First-principles data

With DFT-r2SCAN, we obtain for Mn7Ti5 (P-3m1, No. 164) (ISPIN = 1) a volume of 13 Å3/atom.

Calculations on Hg2Mg3S5 (I-4m2, No. 119) with r²SCAN+rVV10 yield a volume of 24 Å3/atom.

With r²SCAN+rVV10, we obtain for rock-salt lanthanum monoselenide (Fm-3m, No. 225) a volume of 28 Å3/atom. In experiments on it, the volume is 27.65 Å³/atom (diffraction).

With DFT-r2SCAN, we obtain for Gd12BiNb3O28 (C2/m) a volume of 14 Å3/atom.

Calculations on V16Zn15YO48 (P1, No. 1) with r²SCAN+U yield a volume of 11 Å3/atom.

Calculations on zinc telluride (F-43m, No. 216) with DFT-r2SCAN yield a volume of 29 Å3/atom. In the lab, it shows a volume of 28.22 Å³/atom (diffraction).

With r²SCAN+rVV10, we obtain for RhNaSe2 (R-3m, No. 166) a volume of 20 Å3/atom.

Calculations on Be7Cd24CaO32 (Cm, No. 8) with DFT-HSE06 yield a volume of 14 Å3/atom.

Calculations on Be16Hg16Te31S (C2, No. 5) with HSEsol yield a volume of 27 Å3/atom.

Calculations on Nb3InO9 (P21/c, No. 14) with DFT-r2SCAN yield a volume of 13 Å3/atom.

Calculations on FeTh2B10 (Pbam, No. 55) with DFT-r2SCAN yield a volume of 10 Å3/atom. As measured, it has a volume of 10.19 Å³/atom (diffraction).

Calculations on Rh7Ir3 (C2/m) with DFT-r2SCAN yield a volume of 14 Å3/atom.

With r²SCAN+rVV10, we obtain for CdCa2Se3 (P3m1, No. 156) a volume of 33 Å3/atom.

With r²SCAN+rVV10, we obtain for Sc5Se6 (C2/m, No. 12) a volume of 22 Å3/atom.

With r²SCAN+rVV10, we obtain for Nb2HfC2 (R-3m, No. 166) a volume of 13 Å3/atom.

With r²SCAN+rVV10, we obtain for BiKTe2 (R-3m, No. 166) a volume of 36 Å3/atom.

Calculations on Sn2AgAs3 (Cc, No. 9) with DFT-r2SCAN yield a volume of 28 Å3/atom.

Calculations on IrThP (I41md, No. 109) with DFT-r2SCAN yield a volume of 20 Å3/atom.

With r²SCAN+rVV10, we obtain for monoclinic ferric arsenate (P21/c, No. 14) a volume of 12 Å3/atom. As measured, FeAsO4 (P21/c) has a volume of 12.36 Å³/atom (diffraction).

Calculations on Al4Fe5Tc (P4/mmm, No. 123) with DFT-r2SCAN yield a volume of 13 Å3/atom.

With PBE0, we obtain for Sr3YMg8P8O32 (P3, No. 143) a volume of 14 Å3/atom.

Calculations on Ga35BSe36 (P3m1, No. 156) with HSE06+D3 yield a volume of 23 Å3/atom.

With DFT-r2SCAN, we obtain for AlAgPr (Imm2, No. 44) a volume of 23 Å3/atom.

With r²SCAN+rVV10, we obtain for pyrite-type zinc diselenide a volume of 21 Å3/atom.